Simulation summary

With PBE, we obtain for Mg5S3SeTe [Imm2] a calculated band-gap energy of 1.64 eV.
Calculations on GeSi2N4 [P21/m] with AM05 yield a calculated band-gap energy of 3.64 eV.
Experimentally, WO3 (hexagonal, P6/mmm) has a band gap of 2.74 eV (nanostructure, UV-vis diffuse reflectance). Calculations on hexagonal WO3 [P6/mmm] (uniaxial [0001] strain of -0.8%) with HSE06@PBE yield a calculated band-gap energy of 2.23 eV.
Calculations on MnFe2Ni9 [P-3m1] ((0001) plane strained biaxially by +3%) with PBEsol yield a calculated band-gap energy of 0.00 eV.
With r2SCAN, we obtain for MgCu3O4 [P3m1] a calculated band-gap energy of 0.00 eV.
With HSE06, we obtain for rock-salt VH [Fm-3m] a calculated band-gap energy of 0.00 eV.
Experiment gives Si0.5Ge0.5 (alloy, amorphous) an optical gap of 1.45 eV (film, hydrogenated a-Si,Ge:H, about 50 at.% Ge, glow discharge, Tauc plot). Calculations on zinc-blende SiGe [F-43m] with PBEsol0 yield a calculated band-gap energy of 1.67 eV.
Calculations on LaLuAl2O6 [I-42m] (+2% (001) biaxial strain, out-of-plane dimension fixed) with PBEsol yield a calculated band-gap energy of 3.91 eV.
With WC, we obtain for 2H-GeC a calculated band-gap energy of 2.23 eV.
With PBE, we obtain for a sheet of TiS3 a calculated band-gap energy of 0.30 eV.
With HSEsol+SOC, we obtain for ScInN2 [R-3m] (uniaxial [0001] strain of +3%) a calculated band-gap energy of 2.66 eV.
With HSE06@PBE, we obtain for GeBr4 [P21/c] (at 1 GPa) a calculated band-gap energy of 4.11 eV.